Calculated properties

According to DFT (PBEsol), Mg2SeSO8 [Amm2] has a calculated direct band gap of 3.713 eV.
According to SevenNet-l3i5 (machine-learned potential), ferroelectric LiTaO3 [R3c] has a heat of formation of -2.71 eV per atom. As measured, it has a formation enthalpy of -1419.2 kJ/mol (hexagonal, 298 K).
According to WC, MoReS4 [P-6m2, hexagonal] has a calculated band gap of 0.00 eV.
According to DFT (PBEsol), Ba3B2As4 [P212121, orthorhombic] (biaxially strained by +1% in the (010) plane) has a lattice parameter a of 4.814 Å, a lattice parameter b of 13.39 Å, a c lattice constant of 17.06 Å, a ρ_calc of 4.429 g cm⁻³, a mean nearest-neighbour distance of 2.303 Å and a min. As–1NN distance of 1.861 Å.
According to DFT (PBEsol), ReC2 [P63/mmc, hexagonal] has an average DOS within approximately ±0.2 eV of the Fermi level of 0.393 states/eV per atom.
At the DFT (PBE) level, FeIrPtNi [P2/m, monoclinic] (lattice parameters set to FeCoPtNi values) shows an average DOS within approximately ±0.2 eV of the Fermi level of 1.080 states/eV per atom, a mean magnitude of the group velocity on the Fermi surface of 3.520 10⁵ m/s, a degree of spin polarisation around EF of -22.12 % and a maximum local spin moment of 2.600 μ_B.
According to revTPSS, LaScSi2O7 [C2, monoclinic] (lattice parameters set to LaLuSi2O7 values) (remark: doubtful) has a reciprocal of the direction-averaged inverse hole effective mass of 2.110 mₑ.
At the DFT (PBEsol) level, cubic BaF2 shows a static relative permittivity of 8.4. When BaF2 (Fm-3m) is measured, the static permittivity is 7.33 (fluorite, single crystal, at 1 MHz).
At the PET-OMAD-S (machine-learned potential) level, GaAl5N5P [P3m1, trigonal] (remark: without LO-TO splitting) shows a highest optical phonon frequency at Γ of 790 cm^-1.
According to PET-MAD-S 1.6 (machine-learned potential), S [C2/m, monoclinic] has a volume per atom of 19.8 A^3/atom. Experimentally, S (Fddd) has a volume of 25.76 Å³/atom (298 K, diffraction).
According to r2SCAN meta-GGA, Zn2Mn3O8 [C2/m] has a maximum local spin moment of 2.950 μ_B.
At the DFT (PBEsol) level, beta-CdAu shows a volume per atom of 18.3 A^3/atom. As measured, CdAu (Pm-3m) has a volume of 18.30 Å³/atom (diffraction).
At the DFT (PBEsol) level, Al2TaNbS8 [C2, monoclinic] shows a min. Nb–1NN distance of 2.278 Å and a maximum first-shell Nb–neighbour separation r_max of 2.278 Å.
At the DFT-LDA level, WMoO6 [P21/m, monoclinic] shows a reciprocal of the direction-averaged inverse hole effective mass of 1.654 mₑ.
At the RPBE+D3 level, LiAu2H6 [P321] shows an average DOS within approximately ±0.2 eV of the Fermi level of 0.107 states/eV per atom.
According to PBE+D3(BJ), WMo3Se8 [Imm2, orthorhombic] has a volume per atom of 19.8 A^3/atom.
At the DFT-LDA level, GaSc5N6 [P-6m2, hexagonal] (remark: doubtful: it includes the strain energy of another functional's geometry) shows a heat of formation of -1.92 eV per atom.
At the DFT (PBE) level, Zr10SiAsSb6 [P-31m, trigonal] (ε_[0001] = +2%, uniaxial) shows an average DOS within approximately ±0.4 eV of the Fermi level of 0.496 states/eV per atom.
According to DFT (PBE), CuGaSiO4 [Cc, monoclinic] ((001)-plane biaxial strain: +3%, cell clamped out of plane) (remark: doubtful) has a reciprocal of the direction-averaged inverse hole effective mass of 2.853 mₑ.
According to DFT-LDA, Sr2CaTi3O9 [Cmmm, orthorhombic] (ε_[010] = -1%, uniaxial) has a maximum first-shell Ca–neighbour separation r_max of 2.729 Å and an average transverse strain of 0.264 %.
According to DFT (PBE), a freestanding sheet of TaRe2S5Se (uniaxial strain of +2.4% in the sheet plane, transverse to the shortest primitive vector, no Poisson relaxation) (remark: doubtful: the average over energy may be far from the value at the Fermi level itself, and can even change the other way) has an average DOS within approximately ±0.2 eV of the Fermi level of 0.367 states/eV per atom.
According to DFT (PBE), HfMoS5 [I4mm] has an average DOS within approximately ±0.2 eV of the Fermi level of 0.545 states/eV per atom.
At the revPBE+D3 level, GaAlNAs [P3m1, trigonal] (biaxially strained by -2% in the (0001) plane) shows an average DOS within approximately ±0.2 eV of the Fermi level of 0.132 states/eV per atom.
According to DFT (PBE), HfZr2CN2 [P3m1, trigonal] (P = 6 GPa) has a lattice parameter a of 3.242 Å, a c lattice constant of 7.921 Å, a ρ_calc of 9.234 g cm⁻³ and a mean nearest-neighbour distance of 2.276 Å.
At the SevenNet-l3i5 (machine-learned potential) level, ScInO3 [R32] (+1% uniaxial strain along [1-100], other dimensions held) shows an energy difference ΔE with respect to the unstrained lattice of 1.041 meV/atom and a uniaxial stress σ (positive in tension) of 2.622 GPa.
At the DFT (PBE) level, InGa3O6 [Cm, monoclinic] (biaxially strained by -1% in the (010) plane) shows an electron effective mass of 0.21 mₑ.
According to MACE-MPA-0 (machine-learned potential), SrZrPd4Al4 [P4mm] has a heat of formation of -0.71 eV per atom.
According to MACE-MPA-0 (machine-learned potential), Ca3ZnO4 [R-3m, rhombohedral] has a heat of formation of -2.65 eV per atom.
According to DFT (PBEsol), HTaO3 [R-3c] has a highest Gamma-point phonon wavenumber of the calculated cell of 1256 cm^-1.
At the DFT (PBE) level, TaSi3C4 [P3m1, trigonal] shows an average DOS within approximately ±0.4 eV of the Fermi level of 0.158 states/eV per atom.
At the DFT (PBE) level, LaLuAl2O6 [Pmma] (-3.6% biaxial strain in the (010) plane, other dimensions held) shows an energy difference ΔE with respect to the unstrained lattice of 45.50 meV/atom and a ⟨σ∥⟩ (tension positive) of -20.24 GPa.
According to DFT-LDA, InGa3N4 [Pm, monoclinic] (ε_[010] = -1%, uniaxial) has a reciprocal of the direction-averaged inverse hole effective mass of 0.283 mₑ.